{"formula": "rhombohedral Ga₃Co₈Mn₄Ge", "sg": "R-3m, rhombohedral", "case": "double counting: fixed, kelvin: 600", "xc": "r2SCAN+DMFT at 600 K with a fixed double counting", "magnetic-ion character at the poorer band edge in DMFT, set to 0 if gapless or if a wide band determines the gap [%]": 0.00}
{"formula": "tetragonal Bi₂OS₂", "sg": "P4/nmm, tetragonal", "xc": "hybrid DFT (HSE06)", "calculated minimum direct band gap [eV]": 1.31, "experiment": "band gap = 0.99 eV (tetragonal layered, CeOBiS2 type, powder, diffuse reflectance)"}
{"formula": "triclinic HgAg₂GeSeS₃", "sg": "P1, triclinic", "xc": "r2SCAN+rVV10", "ρ_calc [g/cm^3]": 5.97, "energy relative to competing phases [meV per atom]": 14, "cohesive energy of the solid [eV/atom]": 3.15}
{"formula": "TmYPd", "sg": "Pnma", "case": "(001) surface", "xc": "DFT (r2SCAN)", "workfunction [eV]": 2.79}
{"formula": "orthorhombic IrGe", "sg": "Pnma, orthorhombic", "xc": "DFT (r2SCAN)", "average energy of a set of vacancies [eV]": 1.51}
{"formula": "monoclinic CoZrScSi₂", "sg": "C2/m, monoclinic", "xc": "DFT (r2SCAN)", "ρ_calc [g/cm^3]": 5.25, "energy relative to competing phases [meV per atom]": -2, "cohesive energy of the solid [eV/atom]": 5.62, "Fermi-level density of states [per eV per atom]": 0.43}
{"formula": "orthorhombic W₂Si", "sg": "Fddd, orthorhombic", "xc": "DFT (r2SCAN)", "bulk modulus B [GPa]": 300}
{"formula": "monoclinic TaRbO₃", "sg": "C2/m, monoclinic", "xc": "hybrid DFT (HSE06)", "calculated E_g [eV]": 5.18}
{"formula": "cristobalite-type BPO₄", "xc": "a search for surface states (r2SCAN)", "calculated in-gap extent of unoccupied surface states below the bulk CBM [eV]": 0.04, "calculated in-gap extent of occupied surface states above the bulk VBM [eV]": 1.53, "calculated energy range of the band gap covered by surface states [eV]": 1.57}
{"formula": "rhombohedral PdFe₂MgO₆", "sg": "R3, rhombohedral", "xc": "DFT (r2SCAN)", "atomic volume [Å³ per atom]": 10.3}
{"formula": "hexagonal Ga₆Pt₄La(20-21)", "sg": "P-6m2, hexagonal", "xc": "r2SCAN+rVV10", "surface energy γ [J/m^2]": 1.35}
{"formula": "monoclinic Sc₅GeS₅", "sg": "C2/m, monoclinic", "xc": "DFT (r2SCAN)", "atomic volume [Å³ per atom]": 19.8}
{"formula": "orthorhombic SbSeI(100)", "sg": "Pnma, orthorhombic", "xc": "r2SCAN+rVV10", "surface energy γ [J/m^2]": 0.21}
{"formula": "orthorhombic NiYO₃", "xc": "DFT (r2SCAN)", "calculated minimum direct band gap [eV]": 0.41}
{"formula": "Ba(N3)2", "sg": "P21/m", "xc": "r2SCAN+rVV10", "ΔE_f [eV/atom]": -0.29, "experiment": "formation enthalpy = -5.3 kcal/mol, or -0.0328 eV/atom"}
{"formula": "BaSrZr2O6", "sg": "Cmmm", "xc": "DFT (r2SCAN)", "atomic volume [Å³ per atom]": 14.5}